DFT-PBEsol run on AlB2-type HfB2 finished: DOS near E_F (about ±0.4 eV) = 0.088 states/eV per atom, G_VRH = 253.5 GPa, Young's modulus (Voigt–Reuss–Hill average) = 577.2 GPa, elastic stiffness c11 = 622.8 GPa, elastic stiffness c12 = 69.41 GPa, elastic stiffness c13 = 136.3 GPa [measured: shear modulus 228 GPa, Young's modulus 500 GPa (298 K)]
DFT (LDA) run on rock-salt KH finished: harmonic mean of the directional hole effective masses = 0.920 m_e, G_VRH = 12.88 GPa, Young's modulus (Voigt–Reuss–Hill average) = 31.29 GPa, elastic stiffness c11 = 41.90 GPa, elastic stiffness c12 = 6.48 GPa, elastic stiffness c44 = 10.39 GPa
DFT-PBEsol run on LuNbO4 in I41/amd finished: harmonic mean of the directional hole effective masses = 1.449 m_e, G_VRH = 38.27 GPa, Young's modulus (Voigt–Reuss–Hill average) = 105.4 GPa, elastic stiffness c11 = 247.4 GPa, elastic stiffness c12 = 82.75 GPa
HSE06@PBE run on ZnSe, +1% uniaxial strain along [001] finished: calculated E_g = 2.34 eV [measured: unstrained ZnSe (F-43m): band gap 2.7 eV (bulk)]
DFT-r2SCAN run on VNb in Pm-3m finished: DOS near E_F (about ±0.4 eV) = 1.505 states/eV per atom
DFT-PBEsol run on ordered Ga0.5Al0.5P in P-4m2, -1% biaxial strain in the (001) plane finished: elastic stiffness c13 = 66.17 GPa, elastic stiffness c33 = 140.2 GPa, elastic stiffness c44 = 62.68 GPa, strain-induced change in total energy = 1.919 meV/atom, Poisson's ratio (Voigt–Reuss–Hill average) = 0.269, polycrystalline P-wave velocity = 6.889 km s⁻¹
DFT-PBEsol run on GaBAs2 in P-4m2, +1.2% biaxial strain in the (001) plane finished: G_VRH = 65.51 GPa, Young's modulus (Voigt–Reuss–Hill average) = 158.4 GPa, elastic stiffness c11 = 179.8 GPa, elastic stiffness c12 = 26.77 GPa, elastic stiffness c13 = 58.73 GPa
DFT (LDA) run on LiBeP in P4/nmm finished: volume = 12.3 Å³/atom [measured: volume 13.15 Å³/atom (diffraction)]
DFT-PBE run on YNaSe2 in R-3m finished: harmonic mean of the directional hole effective masses = 0.440 m_e
SevenNet-l3i5 (machine-learned potential) run on rock-salt HfC in Fm-3m finished: volume = 12.6 Å³/atom
MACE-MPA-0 (machine-learned potential) run on c-BP, +0.75% uniaxial strain along [111] finished: strain-induced change in total energy = 0.668 meV/atom, uniaxial tensile stress (negative in compression) = 2.462 GPa
DFT-PBEsol run on Ru3TaTi2 in P4/mmm finished: resistivity ρ at 300 K = 28.4 μΩ-cm